Calculated properties

Crystal  Symmetry  Method  Remark  Result  experiment
BaMnP2  P21/m  DFT (r2SCAN)  -  maximum local moment m_max 3.71 μ_B; magnetization 0.00 T; unsigned degree of spin polarisation at EF 0.0 %; energy gain of the FM state over the most stable alternative spin configuration -541 meV per magnetic atom  -
Cs2LiMnCl6  I4/mmm  r2SCAN+U+rVV10  -  maximum local moment m_max 3.81 μ_B; magnetization 0.18 T; energy gain of the FM state over the most stable alternative spin configuration 6 meV per magnetic atom  -
NpCoSi  Pnma  DFT (r2SCAN)  the magnetic order is undecided  maximum local moment m_max 3.38 μ_B; magnetization 0.69 T; unsigned degree of spin polarisation at EF 6 %; energy gain of the FM state over the most stable alternative spin configuration 1 meV per magnetic atom  -
EuCu  Pnma  DFT (r2SCAN)  -  maximum local moment m_max 6.86 μ_B; magnetization 1.73 T; unsigned degree of spin polarisation at EF 28 %; energy gain of the FM state over the most stable alternative spin configuration 20 meV per magnetic atom  -
Li2Sr3Ni5N4  Immm  DFT (r2SCAN)  the magnetic order is undecided  maximum local moment m_max 0.28 μ_B; magnetization 0.08 T; unsigned degree of spin polarisation at EF 33 %; energy gain of the FM state over the most stable alternative spin configuration 0.0 meV per magnetic atom  -
La4Si2Bi  I4/mmm  DFT (r2SCAN)  -  maximum local moment m_max 0.06 μ_B; magnetization 0.04 T; unsigned degree of spin polarisation at EF 27 %  -
PbMn2O4  Ama2  DFT (r2SCAN)  -  maximum local moment m_max 3.14 μ_B; magnetization 0.00 T; energy gain of the FM state over the most stable alternative spin configuration -48 meV per magnetic atom  -
PdCrCl6  P2/c  r2SCAN+U+rVV10  -  maximum local moment m_max 2.74 μ_B; magnetization 0.00 T; energy gain of the FM state over the most stable alternative spin configuration -11 meV per magnetic atom  -
Rb2W2NCl5  P4/mmm  r2SCAN+U+rVV10  -  maximum local moment m_max 0.85 μ_B; magnetization 0.00 T  -
NiCoF6  R-3  r2SCAN+U  -  maximum local moment m_max 1.71 μ_B; magnetization 0.40 T; energy gain of the FM state over the most stable alternative spin configuration 12.9 meV per magnetic atom  -
MnV5O6  Pmmm  r2SCAN+U  -  maximum local moment m_max 4.18 μ_B; magnetization 0.00 T; energy gain of the FM state over the most stable alternative spin configuration -267 meV per magnetic atom  -
MnPtGa  F-43m  DFT (r2SCAN)  -  maximum local moment m_max 3.99 μ_B; magnetization 0.00 T; unsigned degree of spin polarisation at EF 0.0 %; energy gain of the FM state over the most stable alternative spin configuration -134 meV per magnetic atom  saturation moment per atom 1.06 μB (C1_b half-Heusler)
Ca2MnOsO6  P21/c  r2SCAN+U  -  maximum local moment m_max 3.36 μ_B; magnetization 0.00 T; energy gain of the FM state over the most stable alternative spin configuration -95 meV per magnetic atom  -
Ti6Co8Ni8Si7  Fm-3m  DFT (r2SCAN)  -  maximum local moment m_max 0.54 μ_B; energy gain of the FM state over the most stable alternative spin configuration -7.5 meV per magnetic atom  -
Sc5MnSi4  C2/m  DFT-PBE  -  maximum local moment m_max 1.99 μ_B; magnetization 0.00 T; unsigned degree of spin polarisation at EF 0.0 %; energy gain of the FM state over the most stable alternative spin configuration -36 meV per magnetic atom  -
Na2NiAlO4  P-1  r2SCAN+U  -  maximum local moment m_max 1.01 μ_B; magnetization 0.00 T; energy gain of the FM state over the most stable alternative spin configuration -3 meV per magnetic atom  -
SrEuU2O8  R-3m  DFT (r2SCAN)  the magnetic order is undecided  maximum local moment m_max 6.26 μ_B; magnetization 0.50 T; unsigned degree of spin polarisation at EF 100 %; energy gain of the FM state over the most stable alternative spin configuration 0.0 meV per magnetic atom  -
NaVF3  R-3c  r2SCAN+U+rVV10  -  maximum local moment m_max 2.25 μ_B; magnetization 0.00 T; energy gain of the FM state over the most stable alternative spin configuration -9 meV per magnetic atom  -
VRh3Ge2  P21/m  DFT (r2SCAN)  -  maximum local moment m_max 1.86 μ_B; magnetization 0.00 T; unsigned degree of spin polarisation at EF 0.0 %; energy gain of the FM state over the most stable alternative spin configuration -9 meV per magnetic atom  -
K2AuBr4  P4/mmm  DFT (r2SCAN)  -  maximum local moment m_max 0.33 μ_B; magnetization 0.00 T; energy gain of the FM state over the most stable alternative spin configuration -63 meV per magnetic atom  -
Mg2MnReO6  R3  DFT (r2SCAN)  the magnetic order is undecided  maximum local moment m_max 3.79 μ_B; magnetization 0.00 T  -
RbMnF5  P4/mmm  r2SCAN+U  -  maximum local moment m_max 2.44 μ_B; magnetization 0.00 T; energy gain of the FM state over the most stable alternative spin configuration -8.4 meV per magnetic atom  -
Li5Mn2P4  I-4  DFT (r2SCAN)  -  maximum local moment m_max 3.55 μ_B; magnetization 0.42 T; unsigned degree of spin polarisation at EF 100 %; energy gain of the FM state over the most stable alternative spin configuration 48.2 meV per magnetic atom  -
CrVO4  I41md  DFT-PBE  -  maximum local moment m_max 2.04 μ_B; magnetization 0.59 T; unsigned degree of spin polarisation at EF 99 %; energy gain of the FM state over the most stable alternative spin configuration 18 meV per magnetic atom  CrVO4 (Cmcm): ordered moment 2.1 μB (powder, for Cr, 4.2 K, low-resolution neutron diffraction)
LiFeCr2O8  P-4  PBE0  -  maximum local moment m_max 3.80 μ_B; magnetization 0.00 T; energy gain of the FM state over the most stable alternative spin configuration -10 meV per magnetic atom  -
KOsCl6  I-4  DFT (r2SCAN)  -  maximum local moment m_max 1.64 μ_B; magnetization 0.00 T; energy gain of the FM state over the most stable alternative spin configuration -16 meV per magnetic atom  -
SrMn2P2  I4/mmm  DFT (r2SCAN)  -  maximum local moment m_max 3.63 μ_B; magnetization 0.00 T; energy gain of the FM state over the most stable alternative spin configuration -474 meV per magnetic atom  -
PdAs2O6  P-31m  DFT (r2SCAN)  -  maximum local moment m_max 1.36 μ_B; magnetization 0.00 T; energy gain of the FM state over the most stable alternative spin configuration -48.8 meV per magnetic atom  ordered moment 1.92 μB (for Pd, 5 K, neutron powder diffraction)
Li2MnF4  Cmmm  DFT (r2SCAN)  the magnetic order is undecided  maximum local moment m_max 4.18 μ_B; magnetization 0.00 T; energy gain of the FM state over the most stable alternative spin configuration 0.0 meV per magnetic atom  -
perovskite CdVO3  -  DFT (r2SCAN)  -  maximum local moment m_max 0.84 μ_B; magnetization 0.22 T; unsigned degree of spin polarisation at EF 100 %; energy gain of the FM state over the most stable alternative spin configuration 4.9 meV per magnetic atom  -
PbReO3  Pm-3m  DFT (r2SCAN)  -  maximum local moment m_max 1.20 μ_B; magnetization 0.00 T; energy gain of the FM state over the most stable alternative spin configuration -434 meV per magnetic atom  -
TiFeP  Pnma  DFT (r2SCAN)  -  maximum local moment m_max 2.05 μ_B; magnetization 0.00 T; unsigned degree of spin polarisation at EF 0.0 %; energy gain of the FM state over the most stable alternative spin configuration -52 meV per magnetic atom  -